We ran GGA-PBEsol on Zr4Co7Ge6 (Im-3m) (+0.8% (001) biaxial strain) and found that its volume is 14 Å³ per atom.
We ran rev-vdW-DF2 on GaAs (P6_3/mmc) (pressurized to 1.5 GPa) and found that its volume is 24 Å³ per atom. Measurements on GaAs (F-43m) at ambient pressure find a volume of 22.59 Å³/atom (diffraction).
We ran GGA-PBEsol on Ta6NbC7 (Immm) (+0.5% biaxial strain in the (001) plane) and found that its volume is 11 Å³ per atom.
When TaW2N3 (Amm2) (+1.5% (100) biaxial strain) is calculated with GGA-PBEsol, the volume is 10 Å³ per atom.
When Ga5BAsSb5 (Pmm2) is calculated with DFT-LDA, the volume is 25 Å³ per atom.
We ran PET-OMAD-S (machine-learned potential) on Cd4SSeTe2 (Pm) and found that its volume is 30 Å³ per atom.
We ran PET-OMat-S (machine-learned potential) on ilmenite-type MgGeO3 (R-3) (at 1.5 GPa) and found that its volume is 10 Å³ per atom. In the lab, MgGeO3 (R-3) at ambient pressure shows a volume of 9.67 Å³/atom (diffraction).
We ran SCAN on diamond cubic Si (Fd-3m) and found that its volume is 20 Å³ per atom. As measured, it has a volume of 20.02 Å³/atom (298 K, diffraction).